Calculated properties

AMSET without the carriers' screening of phonons (r²SCAN's bands fitted to HSE06's, with spin-orbit coupling) run on monoclinic zinc diarsenide (ZnAs2) (space group P21/c) finished: electron mobility at n = 10¹⁹ cm⁻³ and 600 K (AMSET) = 177 cm² V⁻¹ s⁻¹
r²SCAN with independent particles and r²SCAN0's gap, at long wavelengths run on orthorhombic IrAgF7 (space group Pnma), gap: own, wavelength: 589, thickness: 500 finished: independent-particle refractive index in the long-wavelength limit = 1.91, independent-particle birefringence Δn in the long-wavelength limit = 0.401
r2SCAN run on trigonal Ti6ON(10-12) slab (space group P-31c) finished: surface formation energy = 2.37 J/m^2
r²SCAN+U run on Ti2VO4 (space group P4122) finished: V/N = 11.3 Å3/atom
r²SCAN+rVV10 run on tetragonal MgCu2GeSe4 (space group I-42m) finished: formation energy per atom = -0.57 eV/atom
r2SCAN run on VCo (space group Fd-3m), (110) surface finished: surface formation energy = 2.52 J/m^2
r2SCAN run on monoclinic TaMgLaSrO6 (space group P21) finished: formation energy per atom = -3.41 eV/atom
r2SCAN run on monoclinic BaZn2P2O8 (space group P21/c) finished: V/N = 14.8 Å3/atom [measured: volume = 14.78 Å³/atom (diffraction)]
Boltzmann equation in r²SCAN+rVV10 run on trigonal magnesium antimonide, temperature: 300 finished: orientation-averaged phonon thermal conductivity at 300 K from r²SCAN Boltzmann transport calculations = 1.57 W/mK, lattice thermal conductivity along the least conductive direction at 300 K (BTE, r2SCAN) = 1.55 W/mK, lattice thermal conductivity anisotropy ratio κ_max/κ_min at 300 K (BTE, r2SCAN) = 1.03, average phonon linewidth-to-frequency ratio at 300 K from the Boltzmann transport equation with r2SCAN = 6.02 %, fractional contribution of intermode tunnelling to κph at T = 300 K from the phonon Boltzmann equation in r2SCAN = 8.66 % [measured: thermal conductivity = 1.4 W/(m K) (300 K, lattice part, p-type, approximate)]
r2SCAN run on hexagonal Y2Ge (space group P-62m) finished: hyperbolic bandwidth = 0.00 eV, CIELAB chroma C*ab = 2, lightness L* = 74, colour coordinate a* = -1, b* = 2, minimum plasma energy over polarizations = 1.35 eV
r²SCAN+U run on NbV3O8 (space group Cm) finished: formation energy per atom = -2.62 eV/atom
r²SCAN+rVV10 run on tetragonal dihafnium silicide (Hf2Si) (space group I4/mcm), (3 3 2) slab finished: surface formation energy = 2.59 J/m^2